First-principles data

crystal & symmetry & case & method & result & observed \\
\hline
cubic perovskite strontium zirconium trioxide & - & - & DFT (PBEsol) & mass density 5.347 g/cm^3; mean nearest-neighbour distance 2.236 Å; unit cell dimension a 4.130 Å; mean bond length between the Sr site and its 12 nearest neighbours 2.920 Å & density = 5.48 g/cm³ (cubic perovskite, pycnometry), a = 4.154 Å (cubic perovskite, high-temperature phase, stable above 1360 K) \\
SnZrS$_3$Se & P3m1 & - & r2SCAN+D3(BJ) & mass density 4.509 g/cm^3; mean nearest-neighbour distance 2.593 Å; unit cell dimension a 3.705 Å; c-axis lattice parameter 11.93 Å; mean bond length between the Zr site and its 6 nearest neighbours 2.571 Å & - \\
fluorite-type Sn$_2$Pt & - & biaxially strained by -2.4% in the (001) plane & DFT (PBEsol) & mass density 10.91 g/cm^3; mean nearest-neighbour distance 2.777 Å; minimum distance from Sn to its nearest neighbors 2.777 Å; longest Sn–neighbour distance in the first coordination sphere 2.777 Å; lattice strain perpendicular to the (001) planes 2.935 % & - \\
ordered W$_{0.5}$Mo$_{0.5}$Co & Cmmm & - & DFT (PBEsol) & mass density 13.13 g/cm^3; mean nearest-neighbour distance 2.604 Å; unit cell dimension a 5.239 Å; cell length b 7.310 Å; c-axis lattice parameter 2.627 Å; mean bond length between the W site and its 12 nearest neighbours 2.610 Å & - \\
Ag3SbO3 & I-43m & - & DFT (PBEsol) & mass density 7.646 g/cm^3; mean nearest-neighbour distance 2.163 Å; unit cell dimension a 9.499 Å; mean bond length between the Ag site and its 5 nearest neighbours 2.444 Å & - \\
AlBiLa$_2$O$_6$ & P4/mmm & - & r2SCAN meta-GGA & mass density 7.177 g/cm^3; mean nearest-neighbour distance 2.122 Å; unit cell dimension a 4.179 Å; c-axis lattice parameter 8.078 Å; mean bond length between the Bi site and its 6 nearest neighbours 2.152 Å & - \\
WVO$_5$ & I4mm & - & DFT (PBE) & mass density 4.445 g/cm^3; mean nearest-neighbour distance 1.828 Å; unit cell dimension a 5.116 Å; c-axis lattice parameter 8.985 Å; mean bond length between the V site and its 5 nearest neighbours 1.834 Å & - \\
Au2ZnSnTe4 & I-42m & - & DFT (PBEsol) & mass density 7.313 g/cm^3; mean nearest-neighbour distance 2.688 Å; unit cell dimension a 6.280 Å; c-axis lattice parameter 12.53 Å; mean bond length between the Te site and its 4 nearest neighbours 2.719 Å & - \\
TiScN$_2$ & P4mm & - & DFT (PBE) & mass density 4.800 g/cm^3; mean nearest-neighbour distance 2.137 Å; unit cell dimension a 3.095 Å; c-axis lattice parameter 13.09 Å & - \\
GaSc$_2$Y$_3$N$_6$ & P3m1 & - & DFT (PBEsol) & mass density 5.684 g/cm^3; mean nearest-neighbour distance 2.300 Å; unit cell dimension a 3.293 Å; c-axis lattice parameter 15.87 Å; mean bond length between the Ga site and its 6 nearest neighbours 2.226 Å & - \\
Al$_2$GaIn$_3$N$_6$ & P3m1 & P3m1 configuration, 12% heteroatomic pairs & DFT (PBEsol) & mass density 5.846 g/cm^3; mean nearest-neighbour distance 1.979 Å; unit cell dimension a 3.327 Å; c-axis lattice parameter 32.73 Å & - \\
In$_8$Te$_4$Se$_3$S & P3m1 & - & r2SCAN+D3(BJ) & mass density 5.463 g/cm^3; mean nearest-neighbour distance 2.726 Å; unit cell dimension a 4.158 Å; c-axis lattice parameter 34.47 Å; mean bond length between the In site and its 4 nearest neighbours 2.747 Å & - \\
CuPt-ordered In2PAs & R3m & - & DFT (PBEsol) & mass density 5.232 g/cm^3; mean nearest-neighbour distance 2.565 Å & - \\
CdI2-type silicon(IV) sulfide & - & - & PBE+D3(BJ) & mass density 2.889 g/cm^3; mean nearest-neighbour distance 2.303 Å; unit cell dimension a 3.265 Å; c-axis lattice parameter 5.740 Å; closest interatomic contact involving silicon 2.303 Å & SiS2 (Ibam): density = 2020 kg/m³, or 2.02 g/cm³ (298 K) \\
HgCd2Te3 & P3m1 & - & DFT (PBEsol) & mass density 6.481 g/cm^3; mean nearest-neighbour distance 2.818 Å; unit cell dimension a 4.607 Å; c-axis lattice parameter 11.27 Å; mean bond length between the Cd site and its 4 nearest neighbours 2.817 Å & - \\
3R beta-indium sesquiselenide & - & - & PBE+D3(BJ) & mass density 6.210 g/cm^3; mean nearest-neighbour distance 2.721 Å; unit cell dimension a 3.979 Å; c-axis lattice parameter 27.30 Å; mean bond length between the In site and its 6 nearest neighbours 2.807 Å & a = 4.05, c = 29.41 Å (diffraction); In2Se3 (phase not stated): density = 5.67 g/cm³ (300 K) \\